DFT results

When CdHg2ZnS4 (P3m1) is calculated with HSE03, the volume is 24 Å³/atom.
When C4Br4S3 (P-1) (at 3 GPa) is calculated with HSE06+D3, the volume is 20 Å³/atom.
Measurements on unstrained C18H18Cl2N2O2 (P-1) find a volume of 10.47 Å³/atom (295 K, diffraction). We ran r2SCAN+D3(BJ) on C18H18Cl2N2O2 (P-1) (-3% biaxial strain in the (010) plane) and found that its volume is 9 Å³/atom.
We ran HSE06+D3 on HfTiS3Se (Pm, no. 6) (+0.5% biaxial strain in the (100) plane) and found that its volume is 22 Å³/atom.
We ran WC on SrNbNO2 (P4/mmm, no. 123) and found that its volume is 13 Å³/atom.
When ZrTiMn2Co2 (P-4m2, no. 115) is calculated with MACE-MPA-0 (machine-learned potential), the volume is 13 Å³/atom.
We ran MACE-MPA-0 (machine-learned potential) on MgIn2SnO6 (P-6m2) and found that its volume is 13 Å³/atom.
When PdNi2In (P4/mmm, no. 123) is calculated with PET-OMat-S (machine-learned potential), the volume is 14 Å³/atom.
When Mo2Ir3 (P3m1, no. 156) (at 12 GPa) is calculated with MACE-MPA-0 (machine-learned potential), the volume is 14 Å³/atom.
When CdAsP (C2) (at 0.5 GPa) is calculated with SCAN+rVV10, the volume is 21 Å³/atom.
In the lab, C14H4S12 (P-1) shows a volume of 15.67 Å³/atom (292 K, diffraction). We ran rVV10 on C14H4S12 (P-1, no. 2) and found that its volume is 15 Å³/atom.
Experiment gives SiC (P63mc) a volume of 10.34 Å³/atom (8-layer polytype, diffraction). We ran EDIP (force field) on 8H-SiC and found that its volume is 10 Å³/atom.